Calculated properties

CsNaHgS2 (No. 119) by vdW-DF-C09 => hole effective mass mh* harmonically averaged over directions 0.428 m_0, Hill-averaged shear modulus GH 17.10 GPa, E_VRH 42.70 GPa, elastic tensor component C11 60.58 GPa, elastic tensor component C12 17.32 GPa
AgLa2C3O9F (P-6m2) by hybrid DFT (HSE06) => computed smallest direct gap 4.869 eV
delafossite ScCuO2 (No. 166), biaxially strained by +1.5% in the (11-20) plane by optB88-vdW (remark: without LO-TO splitting) => ω_max(Γ) 651 cm⁻¹
LiZn2ScSe4 (No. 121), at a pressure of 0.5 GPa by PET-OMat-S (machine-learned potential) => mean atomic volume 25 Å³ per atom
Mg3Cu2In (P4/mmm), -1.5% biaxial strain in the (001) plane by DFT (r2SCAN) => mean atomic volume 17 Å³ per atom
wurtzite ZnO (P63mc), +3% shear strain between [1-100] and [11-20] by Tersoff (force field) (remark: without LO-TO splitting) => ω_max(Γ) 687 cm⁻¹ [expt.: ZnO (P63mc): highest zone-centre phonon 552 cm⁻¹ (the silent B1 mode, at 10 K, by inelastic neutron scattering, on a single crystal)]
Ca4ClF3At4 (No. 121) by r2SCAN+D3(BJ)-ATM => mean atomic volume 27 Å³ per atom
divanadium carbide (V2C) (No. 162) by DFT (PBEsol) => B0 266 GPa
ZrIr2In (No. 139) by r2SCAN+SOC => mean atomic volume 17 Å³ per atom
BaAlGaB2O7 (R3), +2.4% uniaxial strain along [11-20] by hybrid DFT (HSE06) => computed bandgap energy 6.1 eV
diiron carbide (Fe2C) (No. 140), in the unit cell of Fe2B by hybrid DFT (HSE06) => net magnetic moment μ 1.9 μB per atom [expt.: unstrained Fe2C (ε): saturation moment per atom 1.15 μB]
In2Br4ICl (Cm) by rVV10 => electron effective mass 0.31 m_0
Li3NbV2Co3Al3 (Imm2) by DFT (PBEsol) => mean atomic volume 12 Å³ per atom
Zr2CoSi2 (Immm), on the lattice of Zr2PdSi2 by BEEF-vdW => D(E) averaged from about 0.2 eV below to about 0.2 eV above EF 0.803 states/eV per atom
KLiTlTaSe4 (I222) by DFT (PBEsol) (remark: without LO-TO splitting) => ω_max(Γ) 294 cm⁻¹
LaCuAl3 (No. 42) by HISS => mean atomic volume 20 Å³ per atom
Cs3OI (No. 221) by DFT (LDA) (remark: doubtful: the gap is so narrow that the bands may be inverted) => hole effective mass mh* harmonically averaged over directions 0.873 m_0
Ag2ZnSnSe3S (Cm) by evGW0@r2SCAN => computed smallest direct gap 0.727 eV
Pd2AgSn2 (No. 156) by DFT (PBEsol) => electron-phonon resistivity at 300 K 18 micro-ohm cm
Ca6Pb2NF (No. 225) by mBEEF => electron effective mass 0.08 m_0
GaAlP2 (No. 12), at a pressure of 1 GPa by DFT (r2SCAN) (remark: without LO-TO splitting) => ω_max(Γ) 476 cm⁻¹
InGa3Al4As8 (No. 160), in the unit cell of InGa3Al4P8 by DFT (PBEsol) => minimum optical phonon frequency ω_min at the Γ point (imaginary modes negative) 22.30 cm⁻¹
CsTaOBrCl3 (No. 1) by DFT (r2SCAN) (remark: doubtful) => hole effective mass mh* harmonically averaged over directions 2.101 m_0
LiAgGa2S4 (No. 121) by DFT (r2SCAN) => highest zone-center phonon frequency of the computed cell 394.1 cm⁻¹
MnCo2Bi (No. 71) by hybrid DFT (HSE06) => D(E) averaged from about 0.4 eV below to about 0.4 eV above EF 0.544 states/eV per atom, spin polarization P close to the Fermi level -60.93 %, maximum local spin moment 4.061 μ_B
Au2N2C2SO (No. 6), biaxially strained by +2% in the (001) plane by HSE06+D3 => unit-cell parameter a 3.692 Å, unit cell dimension b 6.586 Å, unit-cell edge length c 6.455 Å, ρ 5.252 g/cc, nearest-neighbor distance averaged over all atoms 1.447 Å, shortest S–X distance (X in the first shell) 1.555 Å
Al2SSe2 (No. 8), in the unit cell of Ga2SSe2 by DD-RSH-CAM => computed bandgap energy 2.8 eV
Al8P7As (No. 160) by DFT (r2SCAN) => electron effective mass 0.32 m_0
K2CdHgSb2 (No. 187) by mBEEF => computed bandgap energy 0.0 eV
manganese(II) sulfide (MnS) (No. 119) by r2SCAN0 => computed bandgap energy 4.5 eV
HfRh (No. 63) by r2SCAN+rVV10 => formation enthalpy -0.9 eV/atom [expt.: HfRh (Pm-3m): formation enthalpy -192 kJ/mol (give or take 0.023)]
scheelite-type calcium molybdate (No. 88) by hybrid DFT (HSE06) => computed smallest direct gap 4.885 eV [expt.: band gap 3.87 eV (powder, optical band gap)]